compound & symmetry & system & functional & remark & result & experimental value \\
\hline
(001) m-zirconium oxide surface & - & 10.6 Å film & HSE06@PBE & - & electron affinity 2.53 eV & ZrO2 (phase not stated): electron affinity = 2.4 eV \\
Al$_{3}$Ga$_{4}$InSbAs$_{7}$ & Pm, no. 6 & - & DFT-PBE & doubtful: it includes the strain energy of another functional's geometry & ΔE$_{mix}$ vs. Pm InGa$_{4}$Al$_{3}$As$_{8}$ and Pm InGa$_{4}$Al$_{3}$Sb$_{8}$ 19.68 meV atom⁻¹ & - \\
(0001) β-tritin tetranitride surface & - & 8.6 Å film & r²SCAN+rVV10 & doubtful: it includes the strain energy of another functional's geometry & surface energy γ 1.98 J/m2 & - \\
(001) NbTaMgO$_{6}$ surface & P$\bar{4}$2$_{1}$m, no. 113 & 9.2 Å film & DFT-r2SCAN & - & electron affinity 5.74 eV & - \\
In4TeSSe2 & Cm & sheet, 2 layers & r²SCAN+rVV10 & - & calculated E$_{gap}$ 1.32 eV & - \\
PdNiSi & P-62m & - & PET-OMat-S (machine-learned potential) & - & E$_{f}$ -0.62 eV per atom & - \\
KNbO3 & Pm-3m & - & SevenNet-0 (machine-learned potential) & - & volume per atom 13.4 Å³/atom & KNbO3 (P4mm): volume = 12.98 Å³/atom (diffraction) \\
Ga$_{2}$NP & R3m, no. 160 & neutral P-site vacancy, 28-atom cell & DFT-PBEsol & - & density of states within about 0.4 eV of the Fermi energy 0.102 states/eV per atom & - \\
tetragonal scheelite BiVO4 & I41/a & neutral Bi vacancy, 24-atom cell & DFT (LDA) & - & total magnetization of the cell 1 μ_B; maximum site-projected spin moment 0.450 μ_B & - \\
ordered PtSi$_{0.25}$Ge$_{0.75}$ & Pm, no. 6 & neutral Pt-site vacancy (site 3 of 4), 32-atom cell, from the pure elements & PET-OMAD-S (machine-learned potential) & - & E$_{form}$ 1.61 eV & - \\
α-tungsten silicide & - & neutral W-site vacancy, 27-atom cell & DFT-PBE & - & density of states within about 0.4 eV of the Fermi energy 0.169 states/eV per atom & - \\
ordered Ge$_{0.875}$Si$_{0.125}$ & Amm2, no. 38 & Sb replacing Si, 1 in 4 & GFN1-xTB (tight binding) & - & calculated ε(lowest unoccupied) − ε(highest occupied) 0.000 eV & - \\
CdI2-type iron diiodide & - & two-dimensional crystal, 2 layers & r²SCAN+rVV10 & not the ground state & total magnetic moment per atom 1.33 μB per atom & - \\
Cd$_{3}$Zn$_{2}$MgO$_{6}$ & Cm, no. 8 & - & DFT-PBE & - & effective mass of electrons 0.10 m_0 & - \\
(001) NbTa$_{2}$Si$_{6}$ surface & C222, no. 21 & 13.2 Å film & DFT-PBEsol & - & density of states within about 0.2 eV of the Fermi energy 0.668 states/eV per atom & - \\
(10$\bar{1}$0) hexagonal cadmium(II) selenide surface & - & 7.5 Å film & DFT-PBEsol & - & calculated E$_{gap}$ 1.31 eV & bulk CdSe (P63mc): band gap = 1.7 eV (bulk) \\